DFT results

| compound | space group | system | method | remark | calculated E_gap [eV] | observed |
|---|---|---|---|---|---|---|
| MoS3SeW | Cm, monoclinic | - | GW (G0W0 from PBE) | - | 1.37 | - |
| ordered ZnTe0.25Se0.75 | P-43m, cubic | - | HSE06@PBE | - | 2.05 | - |
| BaPbZr2O6 | Pmm2 | +2.25% shear strain between [001] and [100] | DFT-PBE | - | 3.37 | - |
| AlB3N2P2 | - | nanosheet, in-plane strain: +3%, biaxial | hybrid DFT (HSE06) | - | 3.05 | - |
| indium(II) sulfide (InS) | Pnnm, orthorhombic | - | DFT-PBEsol | doubtful: it relaxed to a cell whose proportions differ from the given one's by over 8% | 0.77 | band gap = 1.9 eV (orthorhombic) |
| shandite-type Ni3S2Sn2 | R-3m, rhombohedral | (10-10) in-plane biaxial strain of +1% | rev-vdW-DF2 | - | 0.00 | unstrained Ni3S2Sn2 (R-3m): band gap = 0 eV (metallic, no gap) |
| Na2LiTe3 | Cmcm | - | DFT-PBEsol | - | 0.00 | - |
| AgCCd2Cl | P4/mmm, tetragonal | strained +2.25% in shear between [100] and [001] | B3LYP | - | 1.91 | - |